How well do first-principles methods describe Zr2InC MAX phase?

### Density
| source | value | notes |
|---|---|---|
| r²SCAN+rVV10 | 7.04 g/cm³ | calculated |
| PBEsol | 7.166 g/cm³ | calculated |
| PBE | 6.927 g/cm³ | calculated |
| r2SCAN | 6.98 g/cm³ | calculated |
| lab | 7.1 g/cm³ | theoretical density from lattice parameters |

### Lattice constant c
| source | value | notes |
|---|---|---|
| HSE06+D3 | 14.79 Å | calculated |
| BLYP | 15.22 Å | calculated |
| PBE+D3 | 14.93 Å | calculated |
| HSE06 | 15.03 Å | calculated |
| r2SCAN | 15.04 Å | calculated |
| PBE | 15.1 Å | calculated |
| LAK | 15.28 Å | calculated |
| rVV10 | 15.15 Å | calculated |
| LDA | 14.78 Å | calculated |
| PBEsol | 14.93 Å | calculated |
| PBE0 | 15.03 Å | calculated |
| revTPSS | 14.95 Å | calculated |
| vdW-DF2 | 15.34 Å | calculated |
| revPBE | 15.19 Å | calculated |
| lab | 14.91 Å | powder, X-ray diffraction |
| lab | 14.9 Å | Cr2AlC type |

### Bulk modulus
| source | value | notes |
|---|---|---|
| LAK | 119 GPa | calculated |
| PBE | 119 GPa | calculated |
| HSEsol | 136 GPa | calculated |
| revTPSS | 128 GPa | calculated |
| PBE0 | 130 GPa | calculated |
| r2SCAN | 127 GPa | calculated |
| B3LYP | 119 GPa | calculated |
| HSE06 | 129 GPa | calculated |
| PBEsol | 129 GPa | calculated |
| vdW-DF2 | 103 GPa | calculated |
| SevenNet-0 (machine-learned potential) | 119.6 GPa | calculated |
| PET-MAD, Reuss's bound at 300 K, on a structure that the potential relaxed and DFT didn't | 107 GPa | calculated |
| r²SCAN0 | 135 GPa | calculated |
| LDA | 137 GPa | calculated |
| lab | 127 GPa | MAX phase |